DFT results

Task: estimate the PBE result for tetragonal TaCo2As (tantalum cobalt arsenide) [I41/amd, #141].
Answer: unit cell dimension a 3.631 Å and c-axis lattice parameter 32.73 Å

Task: estimate the PBEsol result for tetragonal ordered Hf0.5Zr0.5Se2 [P-4m2, #115] (at a pressure of 3 GPa).
Answer: unit cell dimension a 4.529 Å, c-axis lattice parameter 6.539 Å, calculated density 7.249 g/cm3, mean nearest-neighbour distance 2.643 Å, shortest Se nearest-neighbour distance 2.637 Å and longest Se bond length in the first coordination shell 3.291 Å

Q: What does PBEsol give for orthorhombic ReMoO6 (rhenium molybdenum oxide) [Pmm2, #25] (under uniaxial strain of -1.5% in the [010] direction)?
A: The unit cell dimension a is 3.770 Å, the lattice parameter b is 7.433 Å, the c-axis lattice parameter is 3.816 Å, the calculated density is 5.872 g/cm3, the mean nearest-neighbour distance is 1.836 Å and the shortest Mo nearest-neighbour distance is 1.759 Å.

Task: estimate the PBE result for hexagonal Sm3Co2B6 (samarium cobalt boride) [P63/m, #176].
Answer: unit cell dimension a 8.459 Å and c-axis lattice parameter 5.135 Å

Q: What does r2SCAN give for monoclinic Nb-W-Mo compound NbW2Mo [Pm, #6] (at a pressure of 4 GPa)?
A: The unit cell dimension a is 2.750 Å, the lattice parameter b is 4.491 Å, the c-axis lattice parameter is 5.284 Å, the calculated density is 14.38 g/cm3, the mean nearest-neighbour distance is 2.745 Å and the shortest Mo nearest-neighbour distance is 2.743 Å.

Task: estimate the r2SCAN result for monoclinic VW2MoSi8 (vanadium tungsten molybdenum silicide) [P2/m, #10] (+2% (010) biaxial strain).
Answer: unit cell dimension a 4.595 Å, lattice parameter b 4.481 Å, c-axis lattice parameter 7.967 Å, calculated density 7.483 g/cm3, mean nearest-neighbour distance 2.589 Å and shortest V nearest-neighbour distance 2.582 Å

Task: estimate the PBEsol result for hexagonal Ni-Pt compound NiPt [P-6m2, #187] (under uniaxial strain of +2.4% in the [0001] direction).
Answer: unit cell dimension a 2.664 Å, c-axis lattice parameter 4.285 Å, calculated density 16.00 g/cm3, mean nearest-neighbour distance 2.637 Å, shortest Pt nearest-neighbour distance 2.637 Å and longest Pt bond length in the first coordination shell 2.664 Å

Task: estimate the PBE+U result for monoclinic Ni2N2O7 [C2/m, #12].
Answer: unit cell dimension a 6.734 Å, lattice parameter b 7.785 Å, c-axis lattice parameter 4.122 Å and β angle of the conventional unit cell 105.1 deg

Task: estimate the PBEsol result for tetragonal V-Zn compound V4Zn5 [I4/mmm, #139] (+0.8% (001) biaxial strain).
Answer: unit cell dimension a 8.801 Å, c-axis lattice parameter 3.129 Å, calculated density 7.271 g/cm3, mean nearest-neighbour distance 2.533 Å, shortest V nearest-neighbour distance 2.504 Å and longest V bond length in the first coordination shell 3.129 Å
In experiments on unstrained V4Zn5 (I4/mmm), a = 8.91, c = 3.22 Å.

Task: estimate the PBEsol result for rhombohedral TiMg2GeO6 [R3, #146].
Answer: unit cell dimension a 5.017 Å, c-axis lattice parameter 13.76 Å, calculated density 4.402 g/cm3, mean nearest-neighbour distance 1.903 Å, shortest Ge nearest-neighbour distance 1.853 Å and longest Ge bond length in the first coordination shell 1.993 Å

Q: What does PBEsol give for monoclinic ordered Ga0.25Al0.75N [Pm, #6] (+1.5% (001) biaxial strain)?
A: The unit cell dimension a is 5.119 Å, the lattice parameter b is 3.177 Å, the c-axis lattice parameter is 5.367 Å, the calculated density is 3.933 g/cm3, the mean nearest-neighbour distance is 1.905 Å and the shortest Ga nearest-neighbour distance is 1.947 Å.

Q: What does PBE give for a nanosheet of vanadia (uniaxially strained by -1.5% along a shortest lattice vector)?
A: The unit cell dimension a is 3.530 Å, the lattice parameter b is 11.44 Å, the mean nearest-neighbour distance is 1.694 Å, the thickness excluding van der Waals radii is 4.407 Å, the shortest V nearest-neighbour distance is 1.574 Å and the longest V bond length in the first coordination shell is 1.574 Å.

Task: estimate the PBEsol result for trigonal Cr-V-Bi compound CrVBi2 [P-3m1, #164] (+0.8% (0001) biaxial strain).
Answer: unit cell dimension a 4.088 Å, c-axis lattice parameter 6.053 Å, calculated density 9.873 g/cm3, mean nearest-neighbour distance 2.797 Å, shortest Bi nearest-neighbour distance 2.791 Å and longest Bi bond length in the first coordination shell 2.817 Å

Task: estimate the PBEsol result for rhombohedral SrSn2As2 (strontium tin arsenide) [R-3m, #166] (-0.8% (0001) biaxial strain).
Answer: unit cell dimension a 4.186 Å, c-axis lattice parameter 26.59 Å, calculated density 5.864 g/cm3, mean nearest-neighbour distance 2.842 Å, shortest Sn nearest-neighbour distance 2.775 Å and longest Sn bond length in the first coordination shell 2.775 Å
When unstrained SrSn2As2 (R-3m) is measured, a = 4.204, c = 26.726 Å (diffraction).

Task: estimate the PBE result for Tm2VCo5B2 [P4/mbm].
Answer: unit cell dimension a 8.868 Å and c-axis lattice parameter 3.062 Å

Q: What does PBEsol give for orthorhombic carbon dioxide [Ima2, #46]?
A: The unit cell dimension a is 8.601 Å, the lattice parameter b is 6.394 Å, the c-axis lattice parameter is 4.036 Å, the calculated density is 2.634 g/cm3 and the mean nearest-neighbour distance is 1.386 Å.
Experiment gives CO2 (dry ice, Pa-3) a density of 1560 kg/m³, or 1.56 g/cm³.

Q: What does r2SCAN give for orthorhombic AuTe2I [Pmma, #51] (under uniaxial strain of +0.5% in the [001] direction)?
A: The unit cell dimension a is 12.94 Å, the lattice parameter b is 4.091 Å, the c-axis lattice parameter is 4.830 Å, the calculated density is 7.521 g/cm3, the mean nearest-neighbour distance is 2.890 Å and the shortest Au nearest-neighbour distance is 2.713 Å.
In the lab, AuTe2I (Pmma) shows a = 12.579, b = 4.056, c = 4.741 Å (diffraction, on the paper's own axes).

Task: estimate the PBE result for tetragonal Ca2TiCrO6 (calcium titanium chromium oxide) [P4/mmm, #123] (at a pressure of 12 GPa).
Answer: unit cell dimension a 3.755 Å, c-axis lattice parameter 7.536 Å, calculated density 4.314 g/cm3, mean nearest-neighbour distance 2.024 Å, shortest Cr nearest-neighbour distance 1.856 Å and longest Cr bond length in the first coordination shell 1.877 Å

Q: What does PBE+U give for tetragonal VSr3O4F [I4/mcm, #140]?
A: The unit cell dimension a is 6.837 Å and the c-axis lattice parameter is 11.82 Å.

Q: What does PBE+U give for orthorhombic RbInNi2F10 (rubidium indium nickel fluoride) [Pmma, #51]?
A: The unit cell dimension a is 7.804 Å, the lattice parameter b is 7.383 Å and the c-axis lattice parameter is 6.522 Å.

Q: What does LDA give for monoclinic ordered Ge0.5Si0.5O2 [C2, #5] (-1.6% (001) biaxial strain)?
A: The unit cell dimension a is 4.814 Å, the lattice parameter b is 8.730 Å, the c-axis lattice parameter is 8.300 Å, the calculated density is 3.137 g/cm3, the mean nearest-neighbour distance is 1.641 Å and the shortest Si nearest-neighbour distance is 1.603 Å.

Task: estimate the PBEsol result for double perovskite MoZnBa2O6.
Answer: unit cell dimension a 8.065 Å, calculated density 6.736 g/cm3, mean nearest-neighbour distance 2.127 Å, shortest O nearest-neighbour distance 1.922 Å and longest O bond length in the first coordination shell 2.111 Å
Experiment gives it a = 8.103 Å.

Task: estimate the PBE+D3(BJ) result for trigonal ReMoS2Te2 [P3m1, #156] (under uniaxial strain of -1.6% in the [0001] direction).
Answer: unit cell dimension a 3.290 Å, c-axis lattice parameter 12.67 Å, calculated density 8.411 g/cm3, mean nearest-neighbour distance 2.503 Å, shortest Re nearest-neighbour distance 2.361 Å and longest Re bond length in the first coordination shell 2.361 Å

Q: What does LDA give for orthorhombic Pb2TiVS6 (lead titanium vanadium sulfide) [Pmm2, #25] (-0.8% (001) biaxial strain)?
A: The unit cell dimension a is 4.584 Å, the lattice parameter b is 9.098 Å, the c-axis lattice parameter is 5.132 Å, the calculated density is 5.474 g/cm3, the mean nearest-neighbour distance is 2.336 Å and the shortest V nearest-neighbour distance is 2.058 Å.

Task: estimate the PBEsol result for monoclinic KFeSe2 (potassium iron selenide) [C2/c, #15].
Answer: unit cell dimension a 7.116 Å, lattice parameter b 11.52 Å, c-axis lattice parameter 5.422 Å, calculated density 4.097 g/cm3, mean nearest-neighbour distance 2.565 Å and β angle of the conventional unit cell 112.7 deg

Task: estimate the PBEsol result for a nanosheet of ordered Hf0.5Zr0.5Se1.5Te0.5.
Answer: unit cell dimension a 3.743 Å, lattice parameter b 6.523 Å, mean nearest-neighbour distance 2.690 Å and thickness excluding van der Waals radii 3.440 Å

Q: What does PBEsol give for trigonal ordered Hf1.5Ti1.5C2 [P3m1, #156]?
A: The unit cell dimension a is 3.163 Å, the c-axis lattice parameter is 15.63 Å, the calculated density is 8.914 g/cm3 and the mean nearest-neighbour distance is 2.158 Å.

Task: estimate the PBE result for orthorhombic ordered Ga0.75Al0.25P0.5As0.5 [Amm2, #38].
Answer: unit cell dimension a 3.976 Å, lattice parameter b 7.950 Å, c-axis lattice parameter 11.24 Å, calculated density 4.185 g/cm3, mean nearest-neighbour distance 2.417 Å and shortest Al nearest-neighbour distance 2.397 Å

Q: What does r2SCAN give for monoclinic TaSiC2 [Pm, #6] (under uniaxial strain of -0.75% in the [001] direction)?
A: The unit cell dimension a is 5.685 Å, the lattice parameter b is 3.214 Å, the c-axis lattice parameter is 13.39 Å, the calculated density is 7.912 g/cm3, the mean nearest-neighbour distance is 1.939 Å and the shortest Ta nearest-neighbour distance is 2.016 Å.

Task: estimate the PBE result for monoclinic TiVO4 (titanium vanadium oxide) [P21/m, #11].
Answer: unit cell dimension a 5.885 Å, lattice parameter b 3.713 Å, c-axis lattice parameter 9.020 Å, calculated density 2.745 g/cm3, mean nearest-neighbour distance 1.798 Å and β angle of the conventional unit cell 91.42 deg

Q: What does PBE+U give for DyYFe2O6 [Pmc21]?
A: The unit cell dimension a is 7.698 Å, the lattice parameter b is 5.321 Å and the c-axis lattice parameter is 5.630 Å.

Task: estimate the PBE+U result for monoclinic Cs3CoO3 (cesium cobalt oxide) [P21/c, #14].
Answer: unit cell dimension a 8.002 Å, lattice parameter b 13.47 Å, c-axis lattice parameter 7.247 Å and β angle of the conventional unit cell 113.0 deg